DFT results

We ran DFT (PBEsol) on a neutral Ge-on-Si antisite defect in C3 Ge1 Si4 in P-43m, No. 215 (supercell size: 32 atoms) (remark: doubtful) and found that its density of states N(E) averaged over approximately E$_F$ ± 0.4 eV is 0.116 states/eV per atom.
When a neutral As vacancy in ThCr2Si2-type BaPd$_2$As$_2$ (supercell size: 25 atoms) is calculated with DFT (PBE), the density of states N(E) averaged over approximately E$_F$ ± 0.4 eV is 0.482 states/eV per atom.
We ran DFT-LDA on a neutral Ar interstitial in Mg2Sc in P63/mmc (24-atom cell) and found that its density of states N(E) averaged over approximately E$_F$ ± 0.4 eV is 0.966 states/eV per atom.
We ran DFT (PBE) on Al substituting for Si (site 4 of 4) in Ir1 Pd1 Pt2 Si4 in Pm, No. 6 (dopant: Al, 6.25%) and found that its density of states N(E) averaged over approximately E$_F$ ± 0.4 eV is 0.237 states/eV per atom.
When Ir2 Nb1 O8 W1 in Cmmm, No. 65 is calculated with r2SCAN meta-GGA, the density of states N(E) averaged over approximately E$_F$ ± 0.4 eV is 0.274 states/eV per atom.
When Mg substituting for Ag in L11 silver antimony ditelluride (1/7 substitution) is calculated with r2SCAN meta-GGA, the density of states N(E) averaged over approximately E$_F$ ± 0.4 eV is 0.185 states/eV per atom.
When a neutral O interstitial in Nb4WCN4 in P3m1 (40-atom cell) is calculated with r2SCAN+rVV10, the density of states N(E) averaged over approximately E$_F$ ± 0.4 eV is 0.212 states/eV per atom.
We ran r2SCAN meta-GGA on a neutral Zr interstitial in C16 Zr$_2$Fe (supercell size: 24 atoms) and found that its density of states N(E) averaged over approximately E$_F$ ± 0.4 eV is 0.948 states/eV per atom.
When Si8 V1 W3 in Immm, No. 71 is calculated with r2SCAN+rVV10, the density of states N(E) averaged over approximately E$_F$ ± 0.4 eV is 0.237 states/eV per atom.
When ReWMo2P4As4 in P1 is calculated with DFT (PBE), the density of states N(E) averaged over approximately E$_F$ ± 0.4 eV is 0.266 states/eV per atom.
When Al2 N1 P1 in R-3m, No. 166 is calculated with WC, the density of states N(E) averaged over approximately E$_F$ ± 0.4 eV is 0.197 states/eV per atom.
When MnB2 in P6/mmm is calculated with revTPSS, the density of states N(E) averaged over approximately E$_F$ ± 0.4 eV is 0.226 states/eV per atom and the maximum site-projected spin moment is 2.306 μB. When MnB2 (P6/mmm) is measured, the ordered moment is 2.6 μB (powder, for Mn, neutron diffraction).
We ran DFT (PBE) on yttrium dodecaboride in Fm-3m, No. 225 (remark: doubtful) and found that its density of states N(E) averaged over approximately E$_F$ ± 0.4 eV is 0.076 states/eV per atom.
We ran DFT (PBEsol) on an isolated sheet of Br3 C4 I1 Y4 (remark: doubtful) and found that its density of states N(E) averaged over approximately E$_F$ ± 0.4 eV is 0.238 states/eV per atom.
When Pt3 S2 Se6 Sn1 in P3m1, No. 156 is calculated with PBE+D3(BJ) (remark: doubtful: it relaxed to a cell whose proportions differ from the given one's by over 8%), the density of states N(E) averaged over approximately E$_F$ ± 0.4 eV is 0.194 states/eV per atom.
When Sc substituting for Hf in Hf1 Rh3 in Pm-3m, No. 221 (1/8 substitution) is calculated with DFT (PBE), the density of states N(E) averaged over approximately E$_F$ ± 0.4 eV is 0.935 states/eV per atom.